Simulation summary

crystal	space group	system	method	remark	result	experiment
CuIn3Sb2Te2	P-4m2	-1% uniaxial strain along [100]	HISS	-	cell volume per atom 32.2 Å3/atom	-
chalcopyrite copper gallium diselenide	-	4 GPa	DFT-r2SCAN	without LO-TO splitting	highest phonon wavenumber at q = 0 (without LO–TO splitting) 265 cm-1	CuGaSe2 (chalcopyrite, I-42d) at ambient pressure: highest zone-centre phonon = 273 cm⁻¹ (single crystal, E mode, Raman)
monoclinic Pd2Te2IBr3	#6	-	GAM	doubtful: it includes the strain energy of another functional's geometry	E_form -0.29 eV/atom	-
orthorhombic AgAlSTe	#24	-	DFT-r2SCAN	-	computed Eg^dir 1.660 eV	-
rhombohedral BiGaF6	#148	(11-20)-plane biaxial strain: +1%, cell clamped out of plane	DFT-PBEsol	-	E(ε) − E(0) 0.537 meV atom⁻¹; mean in-plane stress σ∥ (positive = tensile) 0.558 GPa	-
tetragonal HfCuSi2	#129	+2.4% isotropic strain within the (001) plane	PET-OMat-S (machine-learned potential)	-	cell volume per atom 15.7 Å3/atom	-
cesium silver bismuth bromide double perovskite	-	4 GPa	DFT-PBEsol	-	electron effective mass m* 0.27 m0	-
tetragonal AgAl3As2Se2	#115	-	DFT-PBEsol	-	Debye temperature (elastic) 282.0 K	-
AlGaS2Te	Cc	-	DFT-r2SCAN	-	mean electronic dielectric constant ε∞ 5.481; n_avg (long-wavelength limit, mean over directions) 2.341	-
SrCaNI	P-3m1	-1.5% biaxial strain in the (0001) plane, other dimensions held	vdW-DF-cx	-	E(ε) − E(0) 4.894 meV atom⁻¹; mean in-plane stress σ∥ (positive = tensile) -2.145 GPa	-
tetragonal indium phosphide	#87	1 GPa	DFT-PBEsol	-	relative change in volume ΔV/V0 -1.929 %	-
hexagonal Zr3Ag2AuAl3	#189	-	DFT-r2SCAN	-	cell volume per atom 18.6 Å3/atom	-
ScAl3N4	Pm	+3% biaxial strain in the (100) plane, other dimensions held	PET-OMat-S+D3(BJ) (machine-learned potential)	-	E(ε) − E(0) 26.36 meV atom⁻¹; mean in-plane stress σ∥ (positive = tensile) 11.70 GPa	-
trigonal Ca3Al3Si2NbO14	#150	-	DFT-PBEsol	-	elastic modulus C44 44.11 GPa; Hill-averaged Poisson ratio 0.321; polycrystalline longitudinal elastic wave velocity vl 6.897 km s⁻¹; shear sound speed (polycrystalline) 3.539 km s⁻¹; Debye temperature (elastic) 519.0 K	-
monoclinic LuScAu2O6	#10	-	rMS-RPBEl	doubtful: it includes the strain energy of another functional's geometry	E_form -1.62 eV/atom	-
rhombohedral silver aluminum sulfide	#166	-	DFT-r2SCAN	-	lowest q = 0 optical phonon frequency ν_opt (minus sign if imaginary) 67.22 cm-1; mean electronic dielectric constant ε∞ 6.356; n_avg (long-wavelength limit, mean over directions) 2.521; birefringence Δn (ne − no) 0.248	AgAlS2 (chalcopyrite, I-42d): refractive index = 2.3
TlSe-type InGaSe2	I4/mcm	-	DFT-r2SCAN	-	ρ 5.449 g/cm^3; avg. NN distance rNN 2.616 Å; length of lattice vector a 8.121 Å; c-axis lattice parameter 6.331 Å; average distance from the Se site to its 2 nearest neighbors 2.433 Å	a = 8.051, c = 6.317 Å (X-ray diffraction)
cubic MgLaCuZn	#216	-	DFT-r2SCAN	-	intrinsic resistivity at 300 K 39.2 micro-ohm cm	-
monoclinic Tl2PbI3Cl	#8	-	DFT-PBEsol	-	E_form -0.83 eV/atom	-
cubic magnesium peroxide	#205	+3% [001] uniaxial strain, lateral dimensions fixed	MACE-MPA-0 (machine-learned potential)	without LO-TO splitting	highest phonon wavenumber at q = 0 (without LO–TO splitting) 752 cm-1	-
Ta2N	P63/mmc	-	PET-OMat-S (machine-learned potential)	-	cell volume per atom 13.7 Å3/atom	-
tetragonal LaRhAs	#109	-	DFT-r2SCAN	-	lowest q = 0 optical phonon frequency ν_opt (minus sign if imaginary) 64.41 cm-1	-
tetragonal Cu2GaBS4	#82	uniaxial [100] strain of +3%	rev-vdW-DF2	-	computed E_gap 1.64 eV	-
cubic Zr2MoRh	#225	-	DFT-PBEsol	-	Debye temperature (elastic) 365.8 K	-
SiGe	P21	-3% uniaxial strain along [100]	DFT-r2SCAN	without LO-TO splitting	highest phonon wavenumber at q = 0 (without LO–TO splitting) 485 cm-1	Si0.5Ge0.5 (diamond-type random alloy, Fd-3m): highest zone-centre phonon = 490 cm⁻¹ (film, 300 K, Raman scattering)
orthorhombic Hf2SnGeO8	#65	-	DFT-PBEsol	-	E_form -2.67 eV/atom	-
monoclinic YAgPb2S4	#10	-	PET-OMat-S (machine-learned potential)	without LO-TO splitting	highest phonon wavenumber at q = 0 (without LO–TO splitting) 269 cm-1	-
triclinic Sn2SiGeSe8	#2	-	DFT (LDA)	-	bulk elastic modulus 38 GPa	-
trigonal GeZr2C3	#156	-	r²SCAN-L	-	E_form -0.07 eV/atom	-
tetragonal Pd2PtAu	#123	-	DFT-r2SCAN	-	length of lattice vector a 2.794 Å; c-axis lattice parameter 8.007 Å; ρ 16.07 g/cm^3; avg. NN distance rNN 2.780 Å	-
MgZn2Cl6	C2/m	-	r²SCAN+D3(BJ)	-	mean bond length at the Zn site for 6-fold coordination 2.459 Å	-
rhombohedral YSc2AlN4	#160	-	LAK	doubtful: it includes the strain energy of another functional's geometry	E_form -1.72 eV/atom	-